Computed values

Within PBE, a nanosheet of SnSb₂Te₄ is found to have a wavenumber of the lowest-lying optical phonon at the Brillouin zone centre (negative if imaginary) of 30.28 1/cm.

Li2TaSbO6 [P4/m] was studied in PBE, where its E_f equals -2.09 eV atom⁻¹.

Within PBE, BiCa₄As [I4mm, no. 107] (P = 1.5 GPa) (remark: doubtful: so small a gap may close between the k-points) is found to have a computed bandgap of 0.02 eV.

tin carbide [P6₃mc, no. 186] was studied in SevenNet-l3i5 (machine-learned potential), where its volume per atom equals 16.4 Å³/atom.

WC-type niobium nitride (P = 12 GPa) was studied in MACE-MPA-0 (machine-learned potential), where its volume per atom equals 10.6 Å³/atom. Measurements on NbN (P-6m2) at ambient pressure find a volume of 10.44 Å³/atom (diffraction).

OsGd₂Si₃ [P6₃/mmc, no. 194] was studied in PBE+U, where its largest atomic spin magnetic moment equals 6.930 μ_B.

hafnium oxide [P-3m1, no. 164] (+3.6% [11-20]/[0001] shear strain) was studied in PBEsol, where its computed bandgap equals 4.57 eV. Experimentally, unstrained HfO2 (phase not stated) has a band gap of 5.65 eV (300 K).

CdZnSnO4 [Pmma] was studied in HSE06, where its computed bandgap equals 1.98 eV.

Within PBE, WTiCN [P-3m1] (+1.5% biaxial strain in the (0001) plane) is found to have a computed bandgap of 0.00 eV.

Within MACE-MPA-0 (machine-learned potential), GaAlIn₂Sb₂As₂ [Fmm2, no. 42] is found to have a B_0 of 50 GPa.

Within HSE06, AlScIn₄As₅N [P3m1, no. 156] is found to have a computed bandgap of 0.21 eV.

Within r2SCAN, WMoSTe3 [P3m1] (-1.2% biaxial strain in the (0001) plane) is found to have a hole effective mass (harmonic mean over directions) of 1.316 mₑ.